## 2H beta-GaSe
DFT (LDA) results
bulk modulus: 32 GPa
expt.: GaSe (P-6m2): bulk modulus = 34 GPa (give or take 2, by compression)